ErNi6Ge4 (erbium nickel germanide) in P-6m2
functional: PBE
V/N: 13.7 A^3/atom

HfWO5 in Pm, +0.75% biaxial strain in the (100) plane
functional: PBE
V/N: 14.2 A^3/atom

ordered Sn0.5Ge0.5Te in Cm, +2.25% equibiaxial strain in (001)
functional: PBEsol
V/N: 29.1 A^3/atom

SrZn2Ge2 (strontium zinc germanide) in I4/mmm, under an applied pressure of 1.5 GPa
functional: BLYP
V/N: 22.0 A^3/atom

VTiSi4 (vanadium titanium silicide) in F222
functional: PBEsol
V/N: 13.2 A^3/atom

WMo4 in I4/m, +0.5% biaxial strain in the (100) plane
functional: PET-OMat-S (machine-learned potential)
V/N: 16.0 A^3/atom

Y3Sc2InN6 (yttrium scandium indium nitride) in P2/m, -1.5% uniaxial deformation along [100]
functional: PBE
V/N: 13.4 A^3/atom

Ta5NbN3 (tantalum niobium nitride) in Cm, -1% equibiaxial strain in (001)
functional: LDA
V/N: 12.7 A^3/atom

InSc2BN4 in Cm
functional: PBEsol
V/N: 12.3 A^3/atom

tetragonal lanthanum dicarbide
functional: SevenNet-0 (machine-learned potential)
V/N: 17.1 A^3/atom
measured: volume = 16.95 Å³/atom (diffraction)

niobium nitride in I41md, +1% equibiaxial strain in (100)
functional: PBE
V/N: 11.1 A^3/atom
measured: unstrained NbN (Fm-3m): volume = 10.52 Å³/atom (diffraction)

Fe2CoNi intermetallic in Fm-3m, under an applied pressure of 3 GPa
functional: EAM (force field)
V/N: 11.2 A^3/atom

CeLaZn4 intermetallic in Imm2, -1.5% equibiaxial strain in (001)
functional: MACE-MPA-0 (machine-learned potential)
V/N: 21.7 A^3/atom

Pb3WO5BrCl in Cmcm, -3% biaxial strain in the (010) plane
functional: r²SCAN+SOC
V/N: 18.8 A^3/atom

A15 V3Au in Pm-3n
functional: SevenNet-0 (machine-learned potential)
V/N: 14.5 A^3/atom
measured: V3Au (Pm-3m): volume = 15.57 Å³/atom (diffraction)

Fe in I4/mmm, -1.5% biaxial strain in the (001) plane
functional: PBE
V/N: 10.7 A^3/atom
measured: unstrained Fe (Im-3m): volume = 11.84 Å³/atom (diffraction)